1. Cd1 Cu1 F1 P1 (P6̄m2, #187): PET-MAD-S 1.6 (machine-learned potential) formation energy per atom -0.74 eV/atom
2. C6 Si5 Sn1 (Pm, #6): PET-MAD-S 1.6 (machine-learned potential) formation energy per atom -0.08 eV/atom
3. Co1 F8 Li2 Na3 (R3̄m, #166): r2SCAN largest atomic spin magnetic moment 3.220 Bohr magnetons
4. B2 ScAl, -1.2% biaxial strain in the (001) plane: PET-OMAD-S (machine-learned potential) (remark: without LO-TO splitting) ω_max(Γ) 295 1/cm
5. orthorhombic NiGe (Pnma), -1.5% uniaxial strain along [100]: PBEsol density of states within about 0.2 eV of the Fermi energy 0.301 states/eV per atom, strain energy 1.608 meV atom⁻¹, longitudinal stress in uniaxial tension (+) or compression (−) -2.292 GPa
6. Mg1 O3 Zn2 (Imm2, #44), +2.4% uniaxial strain along [001]: HSE06@PBE calculated lowest direct band-gap energy E_dir 3.221 eV [experiment: Mg1 O3 Zn2 (alloy, P63mc): band gap = 3.99 eV (film, optical transmission)]
7. Mo1 P1 (P6̄m2, #187): r2SCAN density of states within about 0.2 eV of the Fermi energy 0.379 states/eV per atom, average electron speed at the Fermi level 6.302 10⁵ m/s
8. ordered Mg₂ZrSn₀.₅Si₀.₅N₄ (P1, #1), on the lattice of Mg4Ge2SnSiN8: mBJ calculated lowest direct band-gap energy E_dir 4.307 eV
9. ordered Mg₀.₄Zn₀.₆O (C2/m, #12), +3% shear strain between [010] and [100]: PET-OMAD-S (machine-learned potential) strain energy 3.034 meV atom⁻¹, shearing stress (τ) 3.372 GPa
10. Fe4 Ni1 (Fmmm, #69): r2SCAN density of states within about 0.2 eV of the Fermi energy 0.705 states/eV per atom, spin polarisation in the vicinity of the Fermi level -63.59 %, largest atomic spin magnetic moment 2.713 Bohr magnetons
11. ordered Ge₀.₂₅Si₀.₇₅C (P3m1, #156), -1% biaxial strain in the (0001) plane: PBEsol (remark: without LO-TO splitting) ω_max(Γ) 908 1/cm
12. La1 O6 Ti2 Y1 (P4/mmm, #123), on the lattice of LaYAl2O6: LDA density of states within about 0.2 eV of the Fermi energy 0.294 states/eV per atom
13. ordered Ge₀.₃₇₅Si₀.₆₂₅ (Cmm2, #35), at 6 GPa: PBE distance from germanium to the furthest atom in its first coordination sphere 2.411 angstrom, ΔV/V_0 -6.386 %
14. zinc-blende CdS (F4̄3m, #216): PBE+D3(BJ) volume per atom 25.0 Å³ per atom [experiment: volume = 24.81 Å³/atom (diffraction)]
15. FeInF5 (Cmcm): PBE+U formation energy per atom -2.67 eV/atom
16. 2H-WSe2 (P63/mmc): LDA volume per atom 19.5 Å³ per atom [experiment: volume = 20.15 Å³/atom (diffraction)]